Simulation summary

Crystal & Space group & System & Functional & Result & experimental value \\
\hline
SnGa$_2$O$_4$F$_2$ & Pnma & - & HSE06 & formation energy -2.06 eV/atom & - \\
Pd$_3$Rb$_2$S$_4$ (001) surface & Fmmm & - & r2SCAN+rVV10 & ionization energy 3.78 eV & - \\
Ga$_2$SrO$_4$ & P6$_3$ & temperature: 300 & HSE06 & lattice thermal conductivity along c at 300 K by the Boltzmann equation in HSE06 1.04 W/(m K) & - \\
Al$_5$Mn$_2$Sc & I4/mmm & - & r2SCAN & volume 15.5 Å³/atom & - \\
BeCu$_2$GeSe$_4$ & I$\bar{4}$2m & - & r2SCAN & density 5.36 g/cm³; energy above competing phases 36 meV/atom; cohesive energy 3.63 eV/atom & - \\
Li2AgIn & F-43m & - & r2SCAN, from the Fermi surface & mean plasma frequency 7.56 eV & - \\
Ba3Ti3O6(BO3)2 & P-62m & - & r2SCAN & volume 12.8 Å³/atom & volume 13.03 Å³/atom (diffraction) \\
PbVTiC & P$\bar{3}$m1 & - & linear response in PBEsol & electron-phonon coupling λ 0.36 & - \\
LiAsF$_6$·H$_2$O & Imma & - & r2SCAN+rVV10 & net magnetic moment 0.00 μB/atom & - \\
Hf$_3$SiC$_2$ & P6$_3$/mmc & - & rev-vdW-DF2 & net magnetic moment 0.00 μB/atom & - \\
NbSiSb & P4/nmm & - & the Boltzmann equation for a metal (on r2SCAN's electron-phonon coupling, with PBEsol's spin-orbit correction) & mean free path of electrons at 300 K in r2SCAN, with any correction for spin-orbit coupling 22.8 nm; phonon-limited resistivity at 300 K in r2SCAN, with any correction for spin-orbit coupling 22.81 μΩ cm; resistivity at 300 K of a square wire 8 nm wide in r2SCAN, with any correction for spin-orbit coupling 78.8 μΩ cm; Drude lifetime of the electrons at 300 K in r2SCAN, with any correction for spin-orbit coupling 44.7 fs; ratio of the highest to the lowest resistivity by direction 1.29; phonon-limited resistivity at 300 K along the best direction 21.10 μΩ cm & - \\
ScCoGa5 & P4/mmm & (102) surface, no spin & r2SCAN & surface energy 1.28 J/m2 & - \\
KVO3 & Pbcm & - & r2SCAN+U & formation energy -2.43 eV/atom & formation enthalpy -1170 kJ/mol (orthorhombic) \\
Ga$_4$HgAs$_4$S & I$\bar{4}$ & - & G0W0 from r2SCAN (with r2SCAN's spin-orbit coupling added) & calculated least direct gap by G0W0 with spin-orbit coupling 0.91 eV; calculated excess of the least direct gap over the band gap by G0W0 with spin-orbit coupling 0.00 eV & - \\
Sr2PCl & R-3m & - & r2SCAN+rVV10 & density 3.40 g/cm³; energy above competing phases 12 meV/atom; cohesive energy 4.16 eV/atom & - \\
double perovskite MoCaBa$_2$O$_6$ & - & - & r2SCAN & bulk modulus 123 GPa & - \\